YFe2Ge2 (I4/mmm): theory against experiment

Lattice constant a
- calculated, r²SCAN: 3.919 Å
- calculated, PBEsol: 3.945 Å
- experiment: 3.968 Å (ThCr2Si2-type tetragonal, X-ray powder diffraction refinement)
- experiment: 3.966 Å (polycrystal, powder X-ray diffraction)

Lattice constant c
- calculated, PBEsol: 9.941 Å
- calculated, r²SCAN: 10.87 Å
- experiment: 10.43 Å (polycrystal, powder X-ray diffraction)

Band gap
- calculated, PBE: 0.00 eV
- calculated, r²SCAN: 0.00 eV
- calculated, optB88-vdW: 0.00 eV
- calculated, TM: 0.00 eV
- calculated, HSE06: 0.00 eV
- calculated, LDA: 0.00 eV
- calculated, MVS: 0.00 eV
- calculated, PBEsol+DMFT: 0.00 eV
- calculated, HISS: 0.00 eV
- calculated, revTPSS: 0.00 eV
- calculated, MGGAC: 0.00 eV
- calculated, r2SCAN+rVV10: 0.00 eV
- calculated, r2SCAN+SOC: 0.00 eV
- calculated, PBEsol: 0.00 eV
- experiment: 0 eV (a metal, no gap)